Computed values

## defect chalcopyrite CdIn2Te4
PET-MAD-S 1.6 (machine-learned potential) results
V/N: 36.2 Å^3/atom
lab value: volume = 34.10 Å³/atom (diffraction)